Calculated properties

Rb4PdC16Cl6 [Cm] was studied in r2SCAN+rVV10, where its mean atomic volume equals 18.4 A^3/atom.
the cesium telluride Cs5Te3 [I4/m] was studied in r2SCAN+rVV10, where its mean atomic volume equals 47.7 A^3/atom.
Within r²SCAN, Ba2Zn15Al2 [R-3m] is found to have a mean atomic volume of 17.5 A^3/atom.
the indium vanadium fluoride InVF3 [Pm-3m] was studied in r2SCAN+U, where its mean atomic volume equals 14.7 A^3/atom.
Within r2SCAN+rVV10, Tl2Cd3PoTe3 [P-3m1] is found to have a mean atomic volume of 34.6 A^3/atom.
the Ti-Ni-Be compound Ti5Ni2Be11 [R-3m] was studied in r²SCAN, where its mean atomic volume equals 10.7 A^3/atom.
Within r²SCAN, PmMg9Cd6Bi11 [R3m] is found to have a mean atomic volume of 28.7 A^3/atom.
KTlPb2S3 [C2] was studied in r2SCAN+rVV10, where its mean atomic volume equals 29.6 A^3/atom.
Within r2SCAN+U+rVV10, the thallium vanadium molybdenum bromide TlVMoBr6 [Cm] is found to have a mean atomic volume of 31.7 A^3/atom.
In the lab, UAsS (P4/nmm) shows a volume of 20.41 Å³/atom (diffraction). UAsS [I4/mmm] was studied in r²SCAN, where its mean atomic volume equals 21.4 A^3/atom.
Within r²SCAN, the lithium manganese oxide Li2Mn3O4 [P-4] is found to have a mean atomic volume of 11.3 A^3/atom.
Measurements on MnRhGe (Ima2) find a volume of 14.71 Å³/atom (diffraction). the manganese rhodium germanide MnRhGe [Ima2] was studied in r²SCAN, where its mean atomic volume equals 14.7 A^3/atom.
Within r²SCAN, Rb2BiTaO6 [R-3m] is found to have a mean atomic volume of 14.0 A^3/atom.
In experiments on CaGa2O4 (P21/c), the volume is 13.29 Å³/atom (diffraction). the calcium gallium oxide CaGa2O4 [Pmmn] was studied in r2SCAN+rVV10, where its mean atomic volume equals 11.6 A^3/atom.
the lithium thallium zinc telluride LiTlZn2Te4 [I-42m] was studied in r2SCAN+rVV10, where its mean atomic volume equals 30.6 A^3/atom.
the magnesium vanadium oxide Mg2V3O6 [C2/m] was studied in r2SCAN+rVV10, where its mean atomic volume equals 9.8 A^3/atom.
In experiments on Ag2BaSnS4 (I222), the volume is 24.78 Å³/atom (diffraction). the silver barium tin sulfide Ag2BaSnS4 [I-42m] was studied in HSE06, where its mean atomic volume equals 25.4 A^3/atom.
Within r²SCAN, the titanium niobium phosphide TiNb3P8 [Pm] is found to have a mean atomic volume of 15.9 A^3/atom.
Measurements on HgBr2 (Cmc21) find a volume of 32.73 Å³/atom (diffraction). HgBr2 [Cmc21] was studied in rev-vdW-DF2, where its mean atomic volume equals 32.3 A^3/atom.
In experiments on BiBa2SbO6 (R-3), the volume is 15.66 Å³/atom (diffraction). rhombohedral BiBa2SbO6 was studied in PBE, where its mean atomic volume equals 16.2 A^3/atom.
the potassium vanadium telluride KV3Te3 [P-1] was studied in r²SCAN, where its mean atomic volume equals 26.9 A^3/atom.
Within r²SCAN, CoB2O4 [C2/c] is found to have a mean atomic volume of 7.8 A^3/atom.
In the lab, BaTiO3 (R3m) shows a volume of 12.85 Å³/atom (diffraction). the barium titanium oxide BaTiO3 [P6_3/mmc] was studied in r²SCAN, where its mean atomic volume equals 13.6 A^3/atom.
Rb2NpO4 [I4/mmm] was studied in PBE, where its mean atomic volume equals 19.2 A^3/atom.
Within r²SCAN, the V-Fe-Cu compound V3Fe4Cu [Cmmm] is found to have a mean atomic volume of 12.1 A^3/atom.
Within r2SCAN+U+rVV10, the barium chromium oxide Ba3CrO5 [I4/mcm] is found to have a mean atomic volume of 17.0 A^3/atom.
LiFeTcI6 [C2] was studied in r²SCAN, where its mean atomic volume equals 34.2 A^3/atom.
In experiments on PbI2 (P63mc), the volume is 41.84 Å³/atom (diffraction). the lead iodide PbI2 [P6_3mc] was studied in PBE, where its mean atomic volume equals 49.5 A^3/atom.
Within r²SCAN, the scandium nickel silicide Sc3NiSi5 [Cmmm] is found to have a mean atomic volume of 16.4 A^3/atom.
Experiment gives InAu2Th (Fm-3m) a volume of 22.09 Å³/atom (diffraction). Within r²SCAN, L21 InAu2Th is found to have a mean atomic volume of 22.8 A^3/atom.
Within r²SCAN, BaAs2O6 [C2/c] is found to have a mean atomic volume of 14.2 A^3/atom.
CrHSeS [Imma] was studied in PBE, where its mean atomic volume equals 17.2 A^3/atom.